| formula | symmetry | case | method | remark | result | measured |
|---|---|---|---|---|---|---|
| AsLi$_{2}$Tl | Fm$\bar{3}$m, no. 225 | - | mTASK | - | CBM effective mass 0.15 m_0 | - |
| Sc2Ni2Zn | Immm | - | DFT (PBEsol) | - | incompressibility 118 GPa | - |
| Mo$_{5}$TaV$_{2}$ | I4/mmm, no. 139 | in the TaNb$_{2}$Mo$_{5}$ lattice | DFT (PBEsol) | without LO-TO splitting | highest phonon wavenumber at q = 0 (without LO–TO splitting) 282 1/cm | - |
| zinc blende GeSi | - | - | r2SCAN meta-GGA | - | isotropic average of the lattice thermal conductivity tensor at room temperature 133.0 W m⁻¹ K⁻¹; directionally averaged lattice thermal conductivity at room temperature without isotope scattering 202.5 W m⁻¹ K⁻¹ | - |
| epsilon-titanium(II) oxide | - | - | SevenNet-0 (machine-learned potential) | - | lowest Γ-point phonon frequency excluding acoustic modes (imaginary reported as negative) 99.24 1/cm | - |
| LiNaRb$_{2}$Te$_{2}$ | P$\bar{4}$m2, no. 115 | - | WC | - | CBM effective mass 0.22 m_0 | - |
| Y2PtAg | Amm2 | - | HSEsol | - | electronic density of states near the Fermi level (within about 0.2 eV) 0.500 states/eV per atom; avg. Fermi velocity v$_{F}$ 5.404 10⁵ m/s; Voigt–Reuss–Hill shear modulus 28.74 GPa; isotropic Young's modulus in the Voigt–Reuss–Hill (VRH) scheme 77.97 GPa; Poisson's ratio from the Hill-averaged bulk and shear moduli 0.356; polycrystalline longitudinal sound velocity 3.825 km/s | - |
| Cu3AsS4 | P-43m | - | r2SCAN meta-GGA | - | V/N 18.2 Å3/atom | Cu3AsS4 (Pmn21): volume 18.46 Å³/atom (diffraction) |
| InAl4As3Bi2 | Imm2 | - | PET-OMAD-S (machine-learned potential) | without LO-TO splitting | highest phonon wavenumber at q = 0 (without LO–TO splitting) 340 1/cm | - |
| PSi$_{2}$Ti$_{3}$Zr$_{3}$ | P$\bar{6}$2m, no. 189 | - | DFT (PBEsol) | - | elastic tensor component C$_{33}$ 227.3 GPa; elastic tensor component C$_{44}$ 115.6 GPa; Poisson's ratio from the Hill-averaged bulk and shear moduli 0.238; polycrystalline longitudinal sound velocity 7.154 km/s; transverse acoustic velocity v$_{T}$ in polycrystalline form 4.192 km/s; Debye temperature derived from elastic moduli 541.0 K | - |
| WIrTiAl | F-43m | on the lattice of NbIrTiAl | LDA (VWN) | - | net magnetization 0.00 μ_B/atom | - |
| Cl$_{6}$K$_{2}$S | Fm$\bar{3}$m, no. 225 | - | r2SCAN meta-GGA | - | CBM effective mass 0.51 m_0 | - |
| Cs$_{2}$Mg$_{2}$SnTe$_{4}$ | C2/m, no. 12 | - | DFT (PBEsol) | without LO-TO splitting | highest phonon wavenumber at q = 0 (without LO–TO splitting) 284 1/cm | - |
| AlAs$_{4}$BGaIn | Pm, no. 6 | - | DFT-LDA | - | V/N 20.8 Å3/atom | - |
| Ge$_{2}$HfPd | P4/mmm, no. 123 | - | HSE06 hybrid DFT | - | E$_{f}$ -0.52 eV/atom | - |
| L12 CrPd$_{3}$ | - | under +6.75% shear between [110] and [001] | BLYP | not the ground state | net magnetization 0.78 μ_B/atom | - |
| AuNiSn$_{4}$ | P4/mmm, no. 123 | - | HSE06 hybrid DFT | - | calculated bandgap energy 0.00 eV | - |
| Ga$_{2}$S$_{3}$TeTl$_{2}$ | P3m1, no. 156 | - | rVV10 | - | incompressibility 29 GPa | - |
| HIrS2 | P3m1 | - | PET-OMat-S (machine-learned potential) | - | elastic tensor component C$_{44}$ 0.82 GPa; Poisson's ratio from the Hill-averaged bulk and shear moduli 0.294 | - |
| CsScTe$_{2}$ | R$\bar{3}$m, no. 166 | - | M06 | - | calculated E$_{g}$ (direct) 2.573 eV | - |
| AuCaSr$_{2}$ | P4mm, no. 99 | - | SevenNet-0 (machine-learned potential) | - | Voigt–Reuss–Hill shear modulus 7.46 GPa; isotropic Young's modulus in the Voigt–Reuss–Hill (VRH) scheme 20.07 GPa; elastic tensor component C$_{11}$ 40.42 GPa; elastic tensor component C$_{12}$ 10.45 GPa; elastic tensor component C$_{13}$ 16.17 GPa; elastic tensor component C$_{33}$ 28.86 GPa | - |
| AlIn$_{3}$P$_{3}$Sb | Pm, no. 6 | uniaxially strained by -2.4% along [100] | r²SCAN+SOC | - | strain energy per atom 2.783 meV atom⁻¹; uniaxial stress (tension positive) -1.367 GPa | - |
| Al$_{4}$IrSi$_{2}$Sr | P4/mmm, no. 123 | - | PET-OMAD-S (machine-learned potential) | without LO-TO splitting | highest phonon wavenumber at q = 0 (without LO–TO splitting) 432 1/cm | - |
| Sr3Bi2 | P-3m1 | - | r2SCAN meta-GGA | without LO-TO splitting | highest phonon wavenumber at q = 0 (without LO–TO splitting) 122 1/cm | - |
| Al$_{4}$Hg$_{3}$InZn$_{4}$ | I4mm, no. 107 | - | DFT (PBEsol) | - | E$_{f}$ 0.06 eV/atom | - |
| Hf$_{2}$NiRh | P4/mmm, no. 123 | - | RPA@r²SCAN | doubtful: it includes the strain energy of another functional's geometry | E$_{f}$ -0.60 eV/atom | - |
| AuO$_{2}$Rb$_{5}$Te | P4/mmm, no. 123 | - | DFT (PBEsol) | - | V/N 33.1 Å3/atom | - |
| AlAsGaSb | Pmc2$_{1}$, no. 26 | - | DFT (PBEsol) | - | V/N 25.7 Å3/atom | - |
| LaSeCl | F-43m | - | SevenNet-0+D3(BJ) (machine-learned potential) | - | lowest Γ-point phonon frequency excluding acoustic modes (imaginary reported as negative) 130.1 1/cm | - |
| Ru$_{2}$Sc$_{3}$Zn | P4/mmm, no. 123 | - | optB88-vdW | - | electronic density of states near the Fermi level (within about 0.2 eV) 0.648 states/eV per atom | - |
| Be3Zn2Se5 | R3m | on the lattice of Be3Zn2S5 | HSE06 hybrid DFT | - | calculated E$_{g}$ (direct) 3.983 eV | - |
| Au$_{4}$BaPt | Cmmm, no. 65 | under an applied pressure of 4 GPa | DFT (PBEsol) | without LO-TO splitting | highest phonon wavenumber at q = 0 (without LO–TO splitting) 193 1/cm | - |